In experiments on YTaO4 (P2/c), the volume is 12.22 Å³/atom (diffraction).
Q: What does MACE-MPA-0 (machine-learned potential) give for M'-YTaO4 (P2/c)?
A: The volume is 12.7 Å³ per atom.